First-principles data

compound & space group & case & theory & remark & result & experiment \\
\hline
ordered Hg0.5Cd0.5Te & P63mc & in the unit cell of HgZnTe2 & PBE0 & - & computed band gap 1.54 eV & - \\
Fr2ZnCdAs2 & P-6m2 & +1% biaxial strain in the (0001) plane & DFT (PBEsol) & - & energy relative to the unstrained cell 1.830 meV/atom; mean in-plane stress, positive in tension 0.897 GPa & - \\
Cs3MoO3H3 & R3 & - & HSE06 hybrid DFT & - & electron effective mass 1.01 m_e & - \\
β-silver orthovanadate & - & - & DFT (PBEsol) & - & volume 14.8 Å³/atom & Ag3VO4 (C2/c): volume = 14.58 Å³/atom (100 K, diffraction) \\
lead sulfide & Cmcm & - & mBEEF & - & hole mass (harmonic mean over directions) 0.230 m_e & PbS (Fm-3m): hole mass = 0.1 m_e (approximate) \\
cinnabar cadmium telluride & P3121 & strained +3.6% in shear between [11-20] and [0001] & SCAN+rVV10 & - & computed smallest direct gap 0.536 eV & unstrained CdTe (zinc blende, F-43m): band gap = 1.5 eV \\
C18H18Cl2N2O2 & P-1 & ε_biax = -1% in the (010) plane & r2SCAN+rVV10 & - & volume 9.5 Å³/atom & unstrained C18H18Cl2N2O2 (P-1): volume = 10.47 Å³/atom (295 K, diffraction) \\
Al3PAs2 & I-4m2 & - & DFT-LDA & - & formation energy -0.51 eV/atom & - \\
ScHfTaO6 (scandium hafnium tantalum oxide) & P-31c & -2.25% (0001) biaxial strain, out-of-plane dimension fixed & HSE06 hybrid DFT & - & mean distance to the nearest neighbour 1.993 Å; shortest distance from Ta to its first shell of neighbours 1.967 Å; longest distance from Ta to its first shell of neighbours 1.967 Å & - \\
CsHgN3O6 & R3 & ε_biax = -4.5% in the (0001) plane & DFT (PBEsol) & - & volume 14.9 Å³/atom & - \\
Nb3TaVN5 & Cm & -2% biaxial strain in the (001) plane & PET-OMAD-S (machine-learned potential) & - & volume 10.0 Å³/atom & - \\
ScInAl2N4 & Cmmm & - & DFT (PBEsol) & without LO-TO splitting & highest zone-center phonon 727 cm-1 & - \\
In4AsSb3 & Fmm2 & - & TM & - & computed band gap 0.00 eV & - \\
V2TiSi2C5 & P3m1 & - & r2SCAN meta-GGA & - & density 3.899 g/cm³; mean distance to the nearest neighbour 1.913 Å; lattice constant a 3.151 Å; lattice constant c 13.18 Å; mean distance from the V site to its 4 nearest neighbours 1.951 Å & - \\
intermetallic Ca2Pt2GaSn3 & Cm & - & optB88-vdW & - & density of states within about 0.2 eV of the Fermi level 0.350 states/eV per atom & - \\
Fe4TiSi3 (iron titanium silicide) & P4/mmm & ε_biax = -1% in the (001) plane & v2-sregTM & doubtful: the gap is so narrow that the bands may be crossed or inverted & computed smallest direct gap 0.153 eV & - \\
La4AgAuPb4 & Cm & - & r2SCAN meta-GGA & - & computed band gap 0.00 eV & - \\
Ca4Bi4O8IBr3 & Cm & - & MS-PBEl & - & computed band gap 3.38 eV & - \\
Mg2LaBiO6 (magnesium lanthanum bismuth oxide) & R3 & R3 ordering, 100% unlike pairs & HSE06 hybrid DFT & - & computed band gap 3.16 eV & - \\
Pb7S2Se2Te3 & R-3m & - & r2SCAN meta-GGA & - & volume 30.8 Å³/atom & - \\
Sc2RuNi & P4/mmm & - & DFT-LDA & - & volume 15.1 Å³/atom & - \\
In3Ga4Sb3As4 & R3m & 3 GPa & r2SCAN meta-GGA & - & change in volume -4.689 % & - \\
intermetallic Ta4CoW5 & P4/mmm & in the unit cell of Ta4NbW5 & HSE06 hybrid DFT & - & density of states within about 0.2 eV of the Fermi level 0.475 states/eV per atom; spin polarisation near the Fermi level 3.28 %; largest spin moment on one atom 2.086 μB & - \\
Al5PtPd2 & I4/mmm & on the lattice of Al5PtNi2 & r2SCAN meta-GGA & - & mean distance to the nearest neighbour 2.553 Å; mean distance from the Pd site to its 12 nearest neighbours 2.640 Å & - \\